First-principles data

Q: What does HISS give for neutral V_N in hafnium zirconium nitride HfZrN2 in No. 187 (cell size N_atoms = 48)?
A: The electronic DOS in a window of about ±0.4 eV centered on the Fermi energy is 0.217 states/eV per atom.

Task: estimate the DFT (r2SCAN) result for the Mg-Zr-Pt-Pd compound MgZrPtPd in No. 216.
Answer: electronic DOS in a window of about ±0.4 eV centered on the Fermi energy 0.568 states/eV per atom

Q: What does DFT-PBEsol give for a neutral Te vacancy (site 2 of 2) in In5Te6 in C2/m (33-atom cell)?
A: The electronic DOS in a window of about ±0.4 eV centered on the Fermi energy is 0.299 states/eV per atom.

Task: estimate the DFT-PBEsol result for neutral V_C (site 2 of 2) in Ti4C3O in No. 65 (cell size N_atoms = 32).
Answer: electronic DOS in a window of about ±0.4 eV centered on the Fermi energy 0.330 states/eV per atom

In the lab, NbCo2Al (Fm-3m) shows an ordered moment of 0.67 μB (for Co).
Task: estimate the DFT-PBEsol result for Heusler NbCo2Al.
Answer: electronic DOS in a window of about ±0.4 eV centered on the Fermi energy 0.529 states/eV per atom, electron spin polarization in an energy window around EF 12.17 %, maximum local spin moment 0.994 Bohr magnetons, MAE (positive for easy axis) 0.000 meV/atom, K_MCA (> 0 for an easy axis) 0.000 MJ/m³ and orbital moment of the most magnetic element 0.034 Bohr magnetons

Task: estimate the r2SCAN+SOC result for Sc9Hf6As2N10 in Cm (far pair).
Answer: electronic DOS in a window of about ±0.4 eV centered on the Fermi energy 0.312 states/eV per atom

Task: estimate the DFT (r2SCAN) result for Cd_Zn in copper zinc rhodium oxide CuZnRhO4 in No. 74 (1 out of 4).
Answer: electronic DOS in a window of about ±0.4 eV centered on the Fermi energy 0.592 states/eV per atom

Task: estimate the HISS result for P_Te (site 1 of 6) in TiMo3Se2Te6 in No. 156 (1 out of 18).
Answer: electronic DOS in a window of about ±0.4 eV centered on the Fermi energy 0.165 states/eV per atom